Crystal	Space group	Case	Functional	Remark	Result	experiment
SnCO4	P321, #150	-	DFT-PBEsol	-	average volume per atom 14.5 Å^3/atom	-
anatase-type zirconium(IV) oxide	-	-	GW (G0W0 from PBE)	-	theoretical smallest valence-to-conduction band gap at the same k-point 5.886 eV	ZrO2 (monoclinic, P21/c): smallest direct gap 5.3 eV (electron energy loss spectroscopy)
ScZnAlO4 (scandium zinc aluminum oxide)	R3m, #160	-	DFT-PBE	-	average volume per atom 11.1 Å^3/atom	-
HfVSiGe	Pmm2, #25	-	PET-OMAD-S (machine-learned potential)	-	bulk modulus B 136 GPa	-
In5GaP6 (indium gallium phosphide)	P-4m2, #115	-	DFT-PBEsol	-	mh* (harmonic average over directions) 0.126 m_e	-
Ti2TaVSi4 (titanium tantalum vanadium silicide)	Pmmm, #47	uniaxial strain ∥ [100]: +1.2%	DFT-PBEsol	-	a 3.525 Å; b-axis lattice constant 4.312 Å; lattice constant c 7.433 Å; density 6.466 g cm⁻³; mean nearest-neighbour distance 2.541 Å; distance from tantalum to the closest atom in its first coordination shell 2.617 Å	-
Pt2MgCoO4	P2/m	-	DFT (LDA)	doubtful: the average over energy may be far from the value at the Fermi level itself, and can even change the other way	electronic density of states near the Fermi level (within about 0.2 eV) 0.614 states/eV per atom	-
Zn3SSe2	Cmc21	-3% biaxial strain in the (100) plane	DFT-PBEsol	-	average volume per atom 20.6 Å^3/atom	-
HfZrTi2Si8	Amm2	+2% biaxial strain in the (001) plane, other dimensions held	DFT-PBEsol	-	theoretical band gap 0.00 eV	-
CuTaO3 (copper tantalum oxide)	Cmcm, #63	-	PW91	doubtful: it relaxed to a cell whose proportions differ from the given one's by over 8%	theoretical smallest valence-to-conduction band gap at the same k-point 1.341 eV	CuTaO3 (R-3c): band gap 2.23 eV (powder, diffuse reflectance)
scandium(III) nitride	F-43m, #216	in the unit cell of GaN	hybrid DFT (HSE06)	-	theoretical smallest valence-to-conduction band gap at the same k-point 3.597 eV	unstrained ScN (rock-salt, Fm-3m): smallest direct gap 2.1 eV
ordered In0.8Al0.2P0.4Sb0.6	R3m, #160	-	PET-OMAD-S+D3(BJ) (machine-learned potential)	-	average volume per atom 28.6 Å^3/atom	-
Sn2GeSeTe2	P-3m1, #164	(10-10) in-plane biaxial strain of -1.5%, no out-of-plane cell relaxation	DFT-PBE	-	strain energy 5.109 meV per atom; ⟨σ∥⟩ (tension positive) -1.812 GPa	-
MoGeSi	I4mm	-	DFT (r2SCAN)	-	E_form -0.26 eV per atom	-
MoReSe4 (molybdenum rhenium selenide)	P-3m1, #164	-	PBE+D3(BJ)	-	theoretical band gap 0.00 eV	-
SnS2	-	sheet	r²SCAN+D3(BJ)	without LO-TO splitting	highest optical phonon frequency at Γ 363 cm^-1	-
NiAl4 intermetallic	R-3m, #166	-	DFT-PBE	-	electronic density of states near the Fermi level (within about 0.2 eV) 0.386 states/eV per atom	-
lithium fluoride	-	-	HSE06@PBE	-	theoretical band gap 11.44 eV	band gap 13.6 eV (direct)
ordered In0.5Ga0.5P0.75As0.25	Cm, #8	in the unit cell of In2Ga2P3Sb	DFT-PBEsol	-	min. optical phonon freq. at Γ (imag. as negative) 54.24 cm^-1	-
indium(II) selenide	P63/mmc, #194	-	r²SCAN+D4	-	electronic density of states near the Fermi level (within about 0.2 eV) 0.311 states/eV per atom; average vF 8.074 10⁵ m/s; energy per atom referenced to the R3m structure 147.6 meV per atom	-
VHfSe2S2	P3m1, #156	-	rev-vdW-DF2	-	density 5.936 g cm⁻³; mean nearest-neighbour distance 2.499 Å; a 3.518 Å; lattice constant c 11.79 Å; ⟨d⟩ from the Hf site to its 6 NNs 2.578 Å	-
Co3Pd	P-3m1	-	MEAM (force field)	-	isotropic shear modulus μ (Hill approximation) 85.48 GPa; VRH-averaged elastic modulus E 226.8 GPa; elastic stiffness constant C11 333.8 GPa; elastic stiffness constant C12 161.5 GPa; elastic stiffness constant C13 150.1 GPa; elastic stiffness constant C33 372.9 GPa	-
K2NiF4-type distrontium titanate	-	-	WC	-	average volume per atom 13.5 Å^3/atom	volume 13.58 Å³/atom (diffraction)
Cd2SeSO8	Pm, #6	-	HSE06@PBE	-	theoretical smallest valence-to-conduction band gap at the same k-point 4.295 eV	-
B2 NiMn	Pm-3m	+4.5% shear strain between [001] and [110]	DFT (LDA)	-	electronic density of states near the Fermi level (within about 0.2 eV) 1.104 states/eV per atom; spin polarization P close to the Fermi level -31.52 %; largest atomic spin magnetic moment 3.196 Bohr magnetons; strain energy 8.729 meV per atom; shear stress 5.369 GPa	-
4H-carborundum	-	+1% (11-20) biaxial strain	DFT-PBE	-	mh* (harmonic average over directions) 0.668 m_e; strain energy 3.376 meV per atom; ⟨σ∥⟩ (tension positive) 5.191 GPa	unstrained SiC (4H, P63mc): hole mass 1 m_e (density-of-states)
hexagonal α-dialuminum trisulfide	-	+1% (0001) biaxial strain	DFT (r2SCAN)	-	theoretical smallest valence-to-conduction band gap at the same k-point 3.734 eV	unstrained Al2S3 (P61): band gap 4.1 eV
ordered Hf0.75Zr0.25O2	P-4m2, #115	-3% (001) biaxial strain	DFT-PBE	-	lattice strain Δd/d0 of the (001) planes 1.555 %	-
Cu6AsPO8	P23, #195	-	DFT (LDA)	doubtful	electronic density of states near the Fermi level (within about 0.4 eV) 0.165 states/eV per atom	-
α-quartz-type carbon dioxide	-	pressure: 9 GPa	DFT-PBEsol	-	H − H(P6222) -206.6 meV per atom	-
Ga5AlP6	P3m1	-1% biaxial strain in the (0001) plane	DFT-PBE	-	static dielectric constant κ 12.0	-
GeSiN2O	Cm, #8	-	PET-MAD-S 1.6 (machine-learned potential)	-	average volume per atom 12.7 Å^3/atom	-